Simulation summary

Sn2GeSi2 (R-3m) was studied in r2SCAN, where its volume equals 26 Å³ per atom.

Mg2CoZnCu2 (C2/m) was studied in r²SCAN+rVV10, where its volume equals 14 Å³ per atom.

Experimentally, GaN (P63mc) has a volume of 11.52 Å³/atom (diffraction). β-gallium(III) nitride was studied in N12, where its volume equals 11 Å³ per atom.

Sc2InAl3N6 (P-3m1) was studied in GAM, where its volume equals 10 Å³ per atom.